Computed values

compound & symmetry & case & functional & remark & result & measured \\
\hline
Sn2SiGe3 & P3m1 & (11-20) surface, 6.3 Å film, hydrogen-capped & PBEsol & - & surface energy relative to the bulk and H2 molecules 0.338 J/m² & - \\
2H-SiC & P63mc & B substituting for C, 1 in 18 & PBE+D3 & doubtful: it includes the strain energy of another functional's geometry & substitution energy 2.2 eV & - \\
B2NAs & C2/m & (010) surface, 6.6 Å film & LDA & - & ionization energy 5.2 eV & - \\
C2Si (11-20) & P3m1 & 8.8 Å thick film & LDA & doubtful: it includes the strain energy of another functional's geometry & surface energy 2.5 J/m² & - \\
rock-salt PbTe & Fm-3m & (110) surface, 6.8 Å film & PET-MAD-S 1.6 (machine-learned potential) & - & surface energy 0.5 J/m² & - \\
cubic mercury telluride (1 1 0) & F-43m & 9.2 Å thick film & PBEsol & - & electron affinity 4.3 eV & HgTe (F-43m): electron affinity 5.5 eV \\
body-centered cubic sodium & - & - & r2SCAN & - & density of states within about 0.4 eV of the Fermi level 0.446 states/eV per atom & - \\
InGaTe5 & I-4 & - & PBEsol & - & lattice constant a 7.925 Å; lattice constant c 7.065 Å; density 6.157 g/cm³; mean distance to the nearest neighbour 2.736 Å; shortest distance between two atoms 2.665 Å & - \\
Si5C (1 0 0) & Imm2 & 5.3 Å thick film & WC & doubtful: it includes the strain energy of another functional's geometry & surface energy 1.6 J/m² & - \\
In2Ga3AlSb6 & P3m1 & neutral Al-on-In antisite (site 1 of 2), 36-atom cell, from the pure elements & SevenNet-0 (machine-learned potential) & - & formation energy -0.2 eV & - \\
Cd6Se2STe3 & P31m & - & PBEsol & - & density 5.670 g/cm³; mean distance to the nearest neighbour 2.633 Å; lattice constant a 7.640 Å; lattice constant c 7.225 Å; mean distance from S to its 4 nearest neighbours 2.564 Å; mean distance from Se to its 4 nearest neighbours 2.675 Å & - \\
KHg2 & - & (110) film, about 9 Å thick, with Zn for the outermost Hg & WC & doubtful & work function 2.8 eV & - \\
Nb2CN & R-3m & - & PBEsol & - & lattice constant a 3.124 Å; lattice constant c 15.31 Å; density 8.153 g/cm³; mean distance to the nearest neighbour 2.185 Å; shortest distance between two atoms 2.159 Å & - \\
MgZn2O3 & Pmm2 & S substituting for O (site 4 of 4), 1 in 24 & revPBE+D3(BJ) & - & computed widest gap near the Fermi level 1.586 eV; computed gap between filled and empty levels 1.586 eV & MgZn2O3 (alloy, P63mc): band gap 3.99 eV (film, optical transmission) \\
CdZnSeTe & P3m1 & - & PBE & - & lattice constant a 4.366 Å; lattice constant c 21.58 Å & - \\
ordered Cs0.5Rb0.5Cl & P4/mmm & - & PBE+D3(BJ) & - & mean electronic relative permittivity 2.419; long-wavelength refractive index (mean over directions) 1.555; birefringence (extraordinary less ordinary index) -0.001 & - \\